First-principles data

Nb3S (C2) was studied in vdW-DF-C09, where its density of states within about 0.4 eV of the Fermi level equals 0.649 states/eV per atom.

Within r2SCAN, As substituting for O (AsO) (4-fold site) in KSbP2O8 (R-3, no. 148) (1 in every 32 substituted) is found to have a substitution energy of 6.05 eV.

A (100)-oriented surface of Ta2NbAl2 (P4/mbm, no. 127) (13.9 Å thin film) was studied in HSE06, where its calculated band gap equals 0.00 eV.

huntite (CaMg3C4O12) was studied in r2SCAN, where its calculated widest gap near the Fermi level equals 5.689 eV and its calculated gap between filled and empty levels equals 5.689 eV.

A (001)-oriented surface of TaCuGe (Pnma, no. 62) (11.1 Å thin film) was studied in r2SCAN, where its mean distance to the nearest neighbour equals 2.490 Å, its distance between the film's outermost nuclei equals 9.839 Å and its shortest distance between two atoms equals 2.379 Å.

Zn substituting for Ga (ZnGa) in Ga2Te5 (I4/m, no. 87) (12.5% Zn substitution) was studied in r2SCAN-L, where its calculated widest gap near the Fermi level equals 1.162 eV and its calculated gap between filled and empty levels equals 0.000 eV. Measurements on Ga2Te5 (I4/m) find a smallest direct gap of 1.36 eV (film, optical absorption corrected for scattering).

Within PBEsol, the (010) surface of MnB4 (Pnnm) (8.0 Å film) is found to have a surface energy of 4.23 J/m².

Within sX-LDA, a (11-20)-oriented surface of SrPb2Te3 (P-3m1, no. 164) (11.5 Å thin film) is found to have an ionization potential of 4.74 eV.

Within r2SCAN+D3(BJ)-ATM, K7NbAs4 (Pmn21, no. 31) is found to have a calculated widest gap near the Fermi level of 1.530 eV and a calculated gap between filled and empty levels of 1.530 eV. Experimentally, it has a band gap of 1.8 eV.

A neutral Pb vacancy (site 2 of 2) in KNaPb2Br6 (R3) (30-atom cell) was studied in HSE06, where its calculated widest gap near the Fermi level equals 2.977 eV, its calculated gap between filled and empty levels equals 0.511 eV, its net spin moment of the cell equals 0.000 μB and its largest spin moment on one atom equals 0.000 μB.

A neutral H vacancy in Ca5P3H (P63/mcm) (36-atom cell) was studied in N12-SX, where its calculated widest gap near the Fermi level equals 0.808 eV, its calculated gap between filled and empty levels equals 0.808 eV, its net spin moment of the cell equals 1 μB and its largest spin moment on one atom equals 0.030 μB.

Within HSE06, a (101)-oriented surface of Zr3Pd2Al (P4/mmm, no. 123) (11.7 Å thin film) is found to have a work function of 3.78 eV.